Compound & Space group & System & measured & Functional & Remark & Result \\
\hline
ZnBAlS$_{4}$ & I$\bar{4}$ & - & - & PET-MAD-S 1.6+D3(BJ) (machine-learned potential) & without LO-TO splitting & maximum zone-center phonon frequency (no LO-TO splitting) 647 cm-1 \\
W3NbS4Te4 & P3m1 & +1.2% biaxial strain in the (0001) plane & - & PBE+D3(BJ) & - & ΔE vs. the undeformed cell 3.437 meV atom⁻¹; average in-plane normal stress (+ tensile, − compressive) 2.369 GPa \\
Zr$_{5}$Ge$_{3}$ & P6$_{3}$/mcm & [0001] axis strained by +3%, remaining dimensions unchanged & - & GGA-PBE & doubtful & ΔE vs. the undeformed cell 12.30 meV atom⁻¹ \\
MnTiO3 & R3c & - & ordered moment = 3.9 μB (for Mn, 2 K, neutron diffraction) & GGA-PBEsol & - & maximum site-projected spin moment 4.068 μB \\
fcc Fe & - & - & Young's modulus = 120 GPa (austenite (fcc), 1185 K, dynamic technique), C11 = 154 GPa (fcc, 1428 K), C12 = 122 GPa (fcc, 1428 K), C44 = 77 GPa (fcc, 1428 K); Fe (α, Im-3m): shear modulus = 82 GPa (293 K); Fe (α, bcc, Im-3m): Poisson's ratio = 0.29 & PET-OMat-S (machine-learned potential) & not the ground state & VRH shear modulus G 99.24 GPa; polycrystalline Young's modulus (Hill) 226.5 GPa; C$_{11}$ 164.6 GPa; C$_{12}$ 75.45 GPa; C$_{44}$ 168.2 GPa; VRH Poisson's ratio 0.141 \\
KSrHfBiO$_{6}$ & F$\bar{4}$3m & - & - & GW (G0W0@PBE) & - & calculated E$_{g}$^dir 3.150 eV \\
Co$_{2}$AgCu & P$\bar{6}$m2 & - & - & EAM (force field) & - & C$_{44}$ 41.32 GPa; VRH Poisson's ratio 0.357; longitudinal wave speed c$_{L}$ in a polycrystal 4.655 km/s; transverse sound velocity v$_{t}$ of the polycrystalline aggregate 2.194 km/s; Debye temperature (elastic) 312.4 K \\
Pt$_{3}$PdGeSi$_{3}$ & Pm & ε$_{biax}$ = -1.5% in the (010) plane & - & GGA-PBE & - & density of states within about 0.2 eV of the Fermi energy 0.246 states/eV per atom; ΔE vs. the undeformed cell 4.549 meV atom⁻¹; average in-plane normal stress (+ tensile, − compressive) -3.104 GPa \\
t-LaNbO$_{4}$ & - & ε$_{biax}$ = +1% in the (001) plane & unstrained LaNbO4 (C2/c): volume = 13.85 Å³/atom (diffraction) & PET-MAD-S 1.6+D3(BJ) (machine-learned potential) & - & atomic volume 14.1 Å3/atom \\
MoCr$_{3}$O$_{8}$ & Cmmm & - & - & SevenNet-0 (machine-learned potential) & - & K$_{0}$ 164 GPa \\
ordered KGe$_{0.5}$Sn$_{0.5}$Br$_{3}$ & P4/m & under 4 GPa & - & CHGNet 0.3.0 (machine-learned potential) & - & atomic volume 30.0 Å3/atom \\
Co$_{3}$Fe & Pm$\bar{3}$m & - & - & GGA-PBEsol & - & Debye temperature (elastic) 495.8 K \\
rock-salt RbBr & Fm$\bar{3}$m & ε$_{biax}$ = -1.5% in the (110) plane & - & r2SCAN meta-GGA & - & m$_{h}$* (harmonic average over directions) 1.583 mₑ \\
HfSSe & - & sheet, +1.5% biaxial strain in its plane & - & HSEsol & - & calculated band gap 1.53 eV \\
ordered Cd$_{0.5}$Zn$_{0.5}$S$_{0.5}$Se$_{0.5}$ & Pmm2 & uniaxial strain ε = +0.8% along [001] & - & GGA-PBE & - & cell length a 4.062 Å; lattice parameter b 4.110 Å; unit-cell edge length c 5.932 Å; density ρ 4.843 g/cm^3; ⟨d$_{NN}$⟩ 2.464 Å; shortest bond length from Se to its first coordination sphere 2.488 Å \\
ThCr2Si2-type BaPd2As2 & I4/mmm & +3.6% biaxial strain in the (001) plane, other dimensions held & - & PET-MAD-S 1.6 (machine-learned potential) & - & ΔE vs. the undeformed cell 25.78 meV atom⁻¹; average in-plane normal stress (+ tensile, − compressive) 4.856 GPa \\